C4H9NO2S (P-1): calculated and measured properties

### Volume
| source | value | notes |
|---|---|---|
| r2SCAN+rVV10 | 8.43 Å³/atom | calculated |
| r2SCAN+D3(BJ)-ATM | 8.552 Å³/atom | calculated |
| HSE06+D3 | 8.645 Å³/atom | calculated |
| expt. | 8.93 Å³/atom | 295 K, diffraction |
| expt. | 8.90 Å³/atom | 275 K, diffraction |
| expt. | 8.84 Å³/atom | 215 K, diffraction |